DFT results

DFT (PBEsol) gives ordered Mg$_{0.25}$Zn$_{0.75}$Se$_{0.5}$Te$_{0.5}$ in P3m1, #156 a calculated smallest direct gap of 0.677 eV. hybrid DFT (HSE06) gives chalcopyrite zinc germanium arsenide in I-42d, #122 (uniaxial strain ∥ [100]: +0.8%) a calculated smallest direct gap of 0.989 eV, a ΔE vs. the undeformed cell of 0.331 meV atom⁻¹ and a uniaxial stress (+ tensile, − compressive) of 0.645 GPa. Measurements on unstrained ZnGeAs2 (chalcopyrite, I-42d) find a band gap of 1.15 eV (at Γ). MS-PBEl predicts that C7H4Br2Se in P21/m has a calculated smallest direct gap of 1.235 eV. HSE06+D3(BJ) gives C4H6 in C2/m (-2.25% biaxial strain in the (001) plane) a calculated smallest direct gap of 6.186 eV. mTASK predicts that ordered YSc$_{1.5}$Ga$_{0.5}$N$_{3}$ in Pm, #6 has a calculated smallest direct gap of 1.318 eV. rVV10 gives C10H4Cl4N2O2 in C2/c (at 4.5 GPa) a calculated smallest direct gap of 2.451 eV. DFT (r2SCAN) predicts that β-magnesium pyrovanadate (uniaxial strain ∥ [010]: +1%) has a calculated smallest direct gap of 3.155 eV. rMS-RPBEl gives Mo3S5Se in R3 (on the lattice of Sn3S5Se) a calculated smallest direct gap of 0.640 eV. HSEsol gives AuO2F in C2221 a calculated smallest direct gap of 2.160 eV. hybrid DFT (HSE06) predicts that vacancy-ordered double perovskite Rb$_{2}$SeBr$_{6}$ in Fm-3m, #225 (uniaxial strain ∥ [111]: -2.4%) has a calculated smallest direct gap of 2.817 eV, a m$_{h}$* (harmonic average over directions) of 1.797 m_e, a ΔE vs. the undeformed cell of 1.216 meV atom⁻¹ and a uniaxial stress (+ tensile, − compressive) of -0.464 GPa. PBEsol0 predicts that C5H5Br5 in P21/c (at 4 GPa) has a calculated smallest direct gap of 5.374 eV. GLLB-SC gives ordered In$_{0.125}$Ga$_{0.875}$Se$_{0.625}$S$_{0.375}$ in P3m1, #156 (at 1.5 GPa) a calculated smallest direct gap of 1.808 eV. DFT (PBEsol) predicts that CsS$_{3}$Br in R3m, #160 (lattice parameters set to CsS$_{3}$Cl values) has a calculated smallest direct gap of 1.720 eV. r²SCANh predicts that ordered Cd$_{0.2}$Hg$_{0.8}$Se$_{0.2}$Te$_{0.8}$ in Imm2, #44 (remark: doubtful: the k-mesh, or the interpolation on it, may be too coarse) has a calculated smallest direct gap of 0.154 eV. WC predicts that tetragonal yttrium niobate in I4$_{1}$/a, #88 has a calculated smallest direct gap of 4.029 eV. Experiment gives YNbO4 (C2/c) an optical gap of 4.4 eV (at an unstated temperature, from Tauc plots of transmittance, on a single crystal). hybrid DFT (HSE06) gives ordered Sn$_{0.25}$Ge$_{0.75}$Se$_{0.5}$Te$_{0.5}$ in R3m, #160 (uniaxial strain ∥ [1-100]: -0.75%) a calculated smallest direct gap of 0.734 eV.